{"formula": "Ga2B6N5P3", "sg": "P3m1", "xc": "DFT (PBEsol)", "calculated lowest direct band-gap energy E_dir [eV]": 0.185}
{"formula": "AlGaN2", "sg": "P-4m2", "case": "+1.6% biaxial strain in the (001) plane", "xc": "hybrid DFT (HSE06)", "calculated lowest direct band-gap energy E_dir [eV]": 3.983, "total energy per atom referenced to zero strain [meV atom⁻¹]": 4.713, "half-trace of the in-plane stress tensor (compression negative) [GPa]": 4.256}
{"formula": "MgHgZn3Se5", "sg": "R3m", "case": "on the lattice of MgHgZn3S5", "xc": "hybrid DFT (HSE06)", "calculated lowest direct band-gap energy E_dir [eV]": 1.713}
{"formula": "K2HgSnSe4", "sg": "I-42m", "case": "at 1 GPa", "xc": "LC-ωPBE", "calculated lowest direct band-gap energy E_dir [eV]": 7.085}
{"formula": "GaAl3Sb4", "sg": "P-4m2", "xc": "evGW0@PBEsol", "calculated lowest direct band-gap energy E_dir [eV]": 1.592}
{"formula": "YAlO3", "sg": "Imma", "xc": "hybrid DFT (HSE06)", "calculated lowest direct band-gap energy E_dir [eV]": 6.065}
{"formula": "Ba2HfSe4", "sg": "I4/mmm", "xc": "DFT (r2SCAN)", "calculated lowest direct band-gap energy E_dir [eV]": 1.022}
{"formula": "body-centered tetragonal zinc oxide", "xc": "DD-r2SCANH", "calculated lowest direct band-gap energy E_dir [eV]": 3.402, "observed": "ZnO (wurtzite, P63mc): band gap = 3.37 eV"}
{"formula": "BaCaMgTe3", "sg": "Cmcm", "case": "-1.5% biaxial strain in the (100) plane", "xc": "hybrid DFT (HSE06)", "calculated lowest direct band-gap energy E_dir [eV]": 2.267}
{"formula": "CaClI", "sg": "C2/m", "case": "at 1.5 GPa", "xc": "r2SCAN+rVV10", "calculated lowest direct band-gap energy E_dir [eV]": 4.491}
{"formula": "Sn5S2Se2Te", "sg": "R3m", "case": "+2.4% biaxial strain in the (10-10) plane", "xc": "HSE03", "remark": "doubtful: the gap is so narrow that the bands may be crossed or inverted", "calculated lowest direct band-gap energy E_dir [eV]": 0.228}
{"formula": "CsScO2", "sg": "P63/mmc", "xc": "hybrid DFT (HSE06)", "calculated lowest direct band-gap energy E_dir [eV]": 4.394, "direction-averaged hole mass mh (harmonic mean) [m0]": 1.037, "G_VRH [GPa]": 53.53, "Hill Young's modulus EH [GPa]": 136.5, "c11 [GPa]": 223.8, "c12 [GPa]": 71.92}
{"formula": "Mg2Zn3CdS2Se4", "sg": "P1", "case": "-4.5% biaxial strain in the (100) plane", "xc": "EV93", "calculated lowest direct band-gap energy E_dir [eV]": 2.390}
{"formula": "orthorhombic germanium monosulfide", "case": "+4.5% shear strain between [010] and [100]", "xc": "optB88-vdW", "calculated lowest direct band-gap energy E_dir [eV]": 1.409, "observed": "unstrained GeS (Pnma): smallest direct gap = 1.6 eV (single crystal, room-temperature absorption)"}
{"formula": "two-layer pseudowollastonite (CaSiO3)", "sg": "C2/c", "case": "+2% biaxial strain in the (001) plane, other dimensions held", "xc": "hybrid DFT (HSE06)", "calculated lowest direct band-gap energy E_dir [eV]": 6.391}
{"formula": "CdSiF6", "sg": "R-3", "xc": "HSE03", "calculated lowest direct band-gap energy E_dir [eV]": 7.319, "direction-averaged hole mass mh (harmonic mean) [m0]": 3.264, "G_VRH [GPa]": 20.54, "Hill Young's modulus EH [GPa]": 45.23, "c11 [GPa]": 41.65, "c12 [GPa]": -8.77}